Simulation summary

[RPBE] B2 MnNi [Pm-3m, cubic]: net magnetization = 2.24 μB/atom
[PBEsol] TaNbCo4 [R-3m], spins ferromagnetic: net magnetization = 0.14 μB/atom
[PBE] Pt3Pd3CoMn [Pmm2, orthorhombic], on the lattice of MnCoPd3Ni3: net magnetization = 0.90 μB/atom
[PBE] TbRhSi3 [I4mm], -0.75% biaxial strain in the (001) plane: net magnetization = 1.16 μB/atom
[PBE] lithium iron nitride [Ibam, orthorhombic], at 8 GPa: net magnetization = 0.13 μB/atom
[HSE06] NbVO4 [Cmmm, orthorhombic], -4.5% uniaxial strain along [100]: net magnetization = 0.33 μB/atom
[HSE06] V6O7F5 [Amm2, orthorhombic], Amm2 order with 62% unlike pairs: net magnetization = 0.61 μB/atom
[LDA] Cr2PbSiO6 [P4mm, tetragonal], on the lattice of PbCr2GeO6: net magnetization = 0.40 μB/atom
[PBEsol] MnTe [Cmcm], -3% uniaxial strain along [010], other dimensions held: net magnetization = 0.00 μB/atom
[r2SCAN] ErVO4 [I-4m2], on the lattice of ErTaO4: net magnetization = 0.50 μB/atom
[PBEsol] CaCu5-type Co5La [P6/mmm, hexagonal]: net magnetization = 1.13 μB/atom [experimental value: net moment = 1.41 μB/atom (at 4.2 K, by magnetisation measurements)]
[PBEsol] CoPd [R-3m, rhombohedral], -0.75% biaxial strain in the (0001) plane (remark: not the ground state): net magnetization = 0.00 μB/atom [experimental value: unstrained CoPd (phase not stated): saturation moment per atom = 1.16 μB]